First-principles data

Task: estimate the r²SCAN result for NTa2 (P-31m).
Answer: average volume per atom 13.3 A^3/atom

Task: estimate the r²SCAN result for GePdTi6 (Pm-3).
Answer: average volume per atom 16.0 A^3/atom

Q: What does GGA-PBEsol give for Nb4O5 (P42/nmc)?
A: The average volume per atom is 11.7 A^3/atom.
In experiments on it, the volume is 11.83 Å³/atom (diffraction).

Task: estimate the r2SCAN+U result for Cr2O9Sc4 (P-3c1).
Answer: average volume per atom 11.0 A^3/atom

Q: What does r²SCAN give for S2Ta (P63/mmc) (non-spin-polarized)?
A: The average volume per atom is 20.4 A^3/atom.
Measurements on S2Ta (P63/mmc) find a volume of 19.18 Å³/atom (diffraction).

Q: What does rev-vdW-DF2 give for As2Cl4 (P-1)?
A: The average volume per atom is 28.5 A^3/atom.

Q: What does r2SCAN+rVV10 give for Cu2KSe4Ta (Ama2)?
A: The average volume per atom is 25.3 A^3/atom.
In experiments on it, the volume is 25.52 Å³/atom (diffraction).

Task: estimate the r²SCAN result for Mg2Rh5BeB2 (P4/mbm).
Answer: average volume per atom 12.0 A^3/atom